Calculated properties

| Crystal | Symmetry | Method | Cell volume per atom [Å³/atom] | observed |
|---|---|---|---|---|
| Ir2GeAs | No. 26 | r2SCAN | 15.8 | - |
| YZnIn | P63mc | r2SCAN | 22.6 | - |
| CuPd3Y4 | No. 25 | r2SCAN | 22.2 | - |
| UCu2Ba2Se6 | No. 12 | r²SCAN+rVV10 | 27.8 | - |
| C4H18B12 | No. 15 | r²SCAN+rVV10 | 8.4 | volume 9.13 Å³/atom (296 K, diffraction) |
| Ru2NiYB | No. 123 | r2SCAN | 13.9 | - |
| Al3Pd12Cr | No. 123 | r2SCAN | 14.6 | - |
| C17H12O4 | P-1 | r²SCAN+rVV10 | 9.6 | - |
| In2Rb2Sb3 | No. 14 | r²SCAN+rVV10 | 36.6 | volume 36.50 Å³/atom (293 K, diffraction) |
| NiCoCr2 | No. 47 | r2SCAN | 11.4 | - |
| Tl2NiI6 | C2/m | r²SCAN+U+rVV10 | 34.7 | - |
| NiAgF4 | No. 65 | r²SCAN+U | 12.8 | - |